First-principles data

compound  space group  system  method  volume [Å³/atom]  experiment
InGaAlP3  Cmc21  -  GGA-PBEsol  21.9  -
half-Heusler ScAuSn  #216  at 4 GPa  HSE06  21.7  ScAuSn (F-43m) at ambient pressure: volume 22.04 Å³/atom (diffraction)
KRbMg3GeP4  #3  -  HSE06  25.4  -
LaPtAs  #194  -  SevenNet-0 (machine-learned potential)  22.9  -
CaGa2P2O7  R32  -  MACE-MPA-0 (machine-learned potential)  15.4  -
Hf2WPd  #123  uniaxial strain ∥ [110]: +3%  r²SCAN  18.3  -
Mg3Zr2Ru  P4/mmm  -  LDA  19.8  -
ScLiSe2  #164  -  GGA-PBEsol  19.9  -
CaIn2TiO6  R3  at 9 GPa  LDA+U  11.6  -
CdHgC4N4S4  #82  -  r²SCAN  20.5  -
fluorite-type PtIn2  -  ε_biax = -1.2% in the (111) plane  GGA-PBEsol  21.4  unstrained PtIn2 (Fm-3m): volume 21.48 Å³/atom (diffraction)
Co2PdSn4  #166  ε_biax = +0.75% in the (0001) plane  r²SCAN  19.0  -
Cd2Zn2SeTe3  #160  -  GGA-PBEsol  29.5  -
PbSi3CGe3  #25  ε_biax = +2.4% in the (100) plane  PET-MAD-S 1.6 (machine-learned potential)  21.1  -
SnGe  #164  at 2 GPa  r²SCAN+SOC  28.0  -
Ruddlesden-Popper Ba2ZrO4  I4/mmm  +1% uniaxial strain along [100]  rigid-ion Morse (force field)  17.1  unstrained Ba2ZrO4 (I4/mmm): volume 17.16 Å³/atom (diffraction)
VW2N3  #8  -  PET-MAD-S 1.6 (machine-learned potential)  9.7  -
SrAgSb  #194  -  PBEsol+D3(BJ)  25.8  volume 27.93 Å³/atom (diffraction)
KHfTe2  #160  -  HSE06  31.0  -
Ga3Al2AsSb4  #44  -  GGA-PBEsol  27.5  -
BiSbTe2Br2  #6  -  MACE-MPA-0+D3(BJ) (machine-learned potential)  34.6  -
ScKTe2  #113  -  HSE06  34.8  -
PbO  P63mc  -  vdW-DF  24.4  PbO (P4/nmm): volume 19.67 Å³/atom (182 K, diffraction)
MgSnO3  #161  -  r²SCAN  11.1  -
SmYO2Br2  #74  -  GGA-PBEsol  20.4  -
SrCa2Zn2  #65  -  r²SCAN  31.8  -
orthorhombic OsB2  #59  -  rMS-RPBEl  9.2  volume 9.18 Å³/atom (diffraction)
L12 MnPt3  -  -  OFR2  14.7  volume 14.80 Å³/atom (diffraction)
Ca4Zr3PbO12  #229  -  BEEF-vdW  14.5  -
Rb2Cd2H4ClF  #139  -  SG4  17.6  -
MgHg2Zn5S8  P3m1  -  PET-OMAD-S+D3(BJ) (machine-learned potential)  20.4  -
RbMgSb  #129  at 1.5 GPa  GGA-PBEsol  31.3  -